- rock-salt ZrN (Fm-3m): DFT-r2SCAN (remark: metallic, and in good metals electrons carry most of the heat) κ_e (Wiedemann–Franz, 300 K) 51 W/(m K), ratio of bulk modulus to shear modulus 1.69, longitudinal wave velocity 8.08 km s⁻¹, transverse acoustic velocity 4.65 km s⁻¹, v_m 5.16 km s⁻¹, Θ_D 670 K, minimal lattice thermal conductivity (k_min) 1.8 W/(m K) [observed: Debye temperature = 515 K (B1, calorimetric, computed per mole of metal atoms only, low-temperature specific heat)]
- trigonal TiTaNb (P3m1, No. 156): DFT-r2SCAN (remark: metallic, and in good metals electrons carry most of the heat) electronic thermal conductivity at room temperature from the Wiedemann–Franz law (PBEsol) 15 W/(m K), ratio of bulk modulus to shear modulus 3.05, longitudinal wave velocity 4.68 km s⁻¹, transverse acoustic velocity 2.24 km s⁻¹, v_m 2.51 km s⁻¹, Θ_D 287 K, minimal lattice thermal conductivity (k_min) 0.75 W/(m K) [observed: TiTaNb (alloy, Im-3m): Debye temperature = 222 K (calorimetric, T³ term of normal-state heat capacity)]